First-principles data

r²SCAN predicts that V_Se⁰ in Ba3Ge4Se in I4/mcm, No. 140 has a change of the net moment by a vacancy of 0.91 μB.
r²SCAN gives In15IrV15SbO64 in P1 a theoretical band gap of 0.99 eV.
HSE gives La3YTi2O10 in Pm, No. 6 a theoretical band gap of 5.03 eV.
r²SCAN+rVV10 predicts that SrPb2S3 in C2/m, No. 12 has a bulk modulus of 59 GPa.
r²SCAN gives CaY7Si3O16(AsO4) in P1, No. 1 a density of 4.31 g/cm³, an energy above competing phases of 17 meV/atom and a cohesive energy of 6.70 eV/atom.
r²SCAN gives the (010) surface of BaSrSiO4 in Pnma a surface energy of 0.92 J/m2.
r²SCAN predicts that CsZr2As3 in P-3m1 has a shear modulus of 36 GPa and a Young's modulus of 89 GPa.
r²SCAN+rVV10 predicts that H_i in BaMo3Te3 in P63/m, No. 176 has a binding energy of one added H atom of -0.32 eV, a volume that one added H atom takes up of 5.0 Å³ and a change of the cell's net moment with one H atom added of 0.00 μB.
r²SCAN+D4 predicts that LiBiSeI2 in P3c1 has a formation energy of -0.80 eV/atom.
rev-vdW-DF2 gives rhombohedral bismuth triselenide a volume of 29.1 Å³/atom. In the lab, it shows a volume of 28.38 Å³/atom (diffraction).
the study of doping limits (r²SCAN, against HSE06's band edges) gives ordered In0.25Ga0.75N in Pmc21, No. 26 a p-type doping limit above the valence-band top of 0.12 eV, a n-type doping limit below the conduction-band bottom of -1.41 eV and a higher doping limit of 0.12 eV.
r²SCAN gives Rb2W2O7 (rubidium ditungstate) in C2/c, No. 15 an electronic permittivity by r2SCAN of 2.59.
r²SCAN gives Ti2RuIr2Ge2 in I-42d, No. 122 a formation energy of -0.80 eV/atom.
r²SCAN gives the (010) surface of RbHf4Ta2N9 in Cmmm a work function of 3.94 eV.
G0W0 with the Bethe-Salpeter equation (from r²SCAN) gives Ca3Cd2O5 in Immm, No. 71 an energy of the lowest direct exciton by G0W0 and the Bethe-Salpeter equation of 3.82 eV and a theoretical binding energy of the exciton that the optical gap counts of 0.32 eV.
HSE06, of the electrons alone, at long wavelengths predicts that ThHf2O6 in C2/m, No. 12 has a birefringence of 0.063 and a refractive index of 1.946.
r²SCAN gives Zr5N7 in C2/m, No. 12 a bulk modulus of 229 GPa.
HSE predicts that Cu2ThTi2O7 in C2/m, No. 12 has a formation energy of -2.69 eV/atom.
r²SCAN+rVV10 gives the (101) Pb3O2(OH)2 surface in P-421c, No. 114 (against: GaAs) a semilocal ionisation energy of 4.95 eV and a semilocal electron affinity of 1.81 eV.
r²SCAN gives the (103) MnNi2 surface in Immm, No. 71 a surface energy of 2.10 J/m2.
r²SCAN gives the (010) Rb2CaZn2Si2H10 surface in P-1, No. 2 a surface energy of 0.20 J/m2.
HSE predicts that SrCaSn in Pnma has a theoretical least direct gap of 0.64 eV and a theoretical band gap with spin-orbit coupling of 0.60 eV.
HSE06+D3 gives LiHgCdInS4 in P2/m, No. 10 a formation energy of -0.72 eV/atom.
r²SCAN predicts that SrReO4 in P21/c, No. 14 has a theoretical band gap of 0.99 eV.
B3LYP predicts that Sr13YCu27PdO28 in P1 has a volume of 15.7 Å³/atom.
r²SCAN gives Ag6MgF12 in R-3, No. 148 a formation energy of -1.67 eV/atom.
r²SCAN+U gives Na2NiO3 in Fddd, No. 70 a theoretical least direct gap of 1.56 eV.
r²SCAN predicts that BaPaTaO6 in P312, No. 149 has an electronic permittivity of 3.76, a lowest optical vibration at Γ of 78 cm⁻¹ and a highest vibration at Γ, with the longitudinal shift of 725 cm⁻¹.
r²SCAN gives Zr3TaC4 in Cmmm a shear modulus of 197 GPa and a Young's modulus of 471 GPa.
GGA-PBEsol predicts that the (01-11) AlNbTe2 surface in P-3m1, No. 164 (remark: perhaps lowered by a distortion) has a surface energy of 0.34 J/m2.
r²SCAN+rVV10 gives Cs10Si4Te2Se in Cm, No. 8 a bulk modulus of 12 GPa.
r²SCAN predicts that Fe(SO4)F (iron fluorosulfate) in P4/n, No. 85 has a magnetic moment of 0.00 μB/atom.